Simulation summary

We ran PET-MAD-S 1.6 (machine-learned potential) on HfZrNbN3 (space group Imm2) and found that its shear modulus (Hill average) is 98.80 GPa, its Young's modulus (Hill average) is 259.4 GPa, its Poisson's ratio (Hill average) is 0.313, its longitudinal speed of sound in a polycrystal is 6.118 km/s, its transverse speed of sound in a polycrystal is 3.193 km/s and its elastic Debye temperature is 470.4 K.

When orthorhombic ordered Ge$_{0.3}$Si$_{0.7}$ (space group Imm2, orthorhombic) is calculated with GFN1-xTB (tight binding), the shear modulus (Hill average) is 42.32 GPa and the Young's modulus (Hill average) is 108.2 GPa.

When Nb4As3P (space group Cm) is calculated with PET-OMAD-S (machine-learned potential), the shear modulus (Hill average) is 80.46 GPa, the Young's modulus (Hill average) is 207.0 GPa, the Poisson's ratio (Hill average) is 0.286, the longitudinal speed of sound in a polycrystal is 5.888 km/s, the transverse speed of sound in a polycrystal is 3.221 km/s and the elastic Debye temperature is 417.6 K.

We ran revPBE on cubic barium metastannate (remark: doubtful) and found that its shear modulus (Hill average) is 86.38 GPa, its Young's modulus (Hill average) is 208.3 GPa, its elastic constant C11 is 236.0 GPa, its elastic constant C12 is 58.91 GPa, its elastic constant C44 is 84.96 GPa and its Poisson's ratio (Hill average) is 0.206. When it is measured, the shear modulus is 99.9 GPa (polycrystal, 95% dense, ultrasonic pulse-echo), the Young's modulus is 244 GPa (cubic, ceramic) and the Poisson's ratio is 0.221 (polycrystal, 95% dense, ultrasonic pulse-echo).

We ran PET-OMat-S (machine-learned potential) on monoclinic W$_3$Ge$_2$Si$_4$ (space group C2/m, monoclinic) and found that its shear modulus (Hill average) is 143.0 GPa and its Young's modulus (Hill average) is 344.6 GPa.

We ran PET-OMat-S (machine-learned potential) on hexagonal trisilver arsenide (space group P6$_3$cm, hexagonal) and found that its shear modulus (Hill average) is 13.67 GPa, its Young's modulus (Hill average) is 38.70 GPa, its elastic constant C11 is 96.55 GPa, its elastic constant C12 is 66.93 GPa, its elastic constant C13 is 60.87 GPa and its elastic constant C33 is 115.9 GPa.

When LaYNb2O8 (space group P2) is calculated with MACE-MPA-0 (machine-learned potential), the shear modulus (Hill average) is 55.18 GPa, the Young's modulus (Hill average) is 145.8 GPa, the highest zone-centre vibration of the computed cell is 750.4 cm⁻¹, the Poisson's ratio (Hill average) is 0.321, the longitudinal speed of sound in a polycrystal is 6.131 km/s and the transverse speed of sound in a polycrystal is 3.145 km/s.

We ran PET-OMAD-S (machine-learned potential) on monoclinic HgMg$_4$ZnS$_4$Se$_2$ (space group Cm, monoclinic) and found that its shear modulus (Hill average) is 16.56 GPa, its Young's modulus (Hill average) is 45.16 GPa, its highest zone-centre vibration of the computed cell is 353.1 cm⁻¹, its energy of mixing from HgZn5S4Se2 and HgMg5S4Se2 in the Cm structure is 10.46 meV/atom, its Poisson's ratio (Hill average) is 0.363 and its longitudinal speed of sound in a polycrystal is 4.488 km/s.

When Si6Sn5Ge (space group P31m) is calculated with GFN1-xTB (tight binding), the shear modulus (Hill average) is 24.46 GPa, the Young's modulus (Hill average) is 65.91 GPa, the highest zone-centre vibration of the computed cell is 457.9 cm⁻¹, the energy of mixing from SiGe and SiSn in the P-6m2 structure is -75.38 meV/atom, the Poisson's ratio (Hill average) is 0.347 and the Vickers hardness (empirical estimate) is 3.694 GPa.

We ran PET-OMat-S (machine-learned potential) on monoclinic ordered MgW$_{0.5}$Mo$_{0.5}$O$_4$ (space group C2, monoclinic) and found that its shear modulus (Hill average) is 32.00 GPa, its Young's modulus (Hill average) is 76.41 GPa and its highest zone-centre vibration of the computed cell is 878.8 cm⁻¹.

When rock-salt BaO (space group Fm-3m) is calculated with PBE, the shear modulus (Hill average) is 37.65 GPa, the Young's modulus (Hill average) is 95.43 GPa, the elastic constant C11 is 121.1 GPa, the elastic constant C12 is 41.94 GPa, the elastic constant C44 is 36.42 GPa and the Poisson's ratio (Hill average) is 0.267. Experiment gives it a shear modulus of 35.37 GPa (rock salt, 298 K, adiabatic, Hill average of single-crystal constants, ultrasonic pulse), a C11 of 125.7 GPa (single crystal, 293 K, ultrasonic), a C12 of 50 GPa (experimental value quoted from Madelung's handbook), a C44 of 35.5 GPa (single crystal, 293 K, ultrasonic) and a Poisson's ratio of 0.256 (rock salt, single crystal, 298 K, Hill average from single-crystal constants, ultrasonic pulse).

When monoclinic TiMoN$_2$O$_2$ (space group C2/m, monoclinic) is calculated with PBEsol, the shear modulus (Hill average) is 66.50 GPa, the Young's modulus (Hill average) is 178.2 GPa, the Poisson's ratio (Hill average) is 0.339, the longitudinal speed of sound in a polycrystal is 7.755 km/s and the transverse speed of sound in a polycrystal is 3.823 km/s.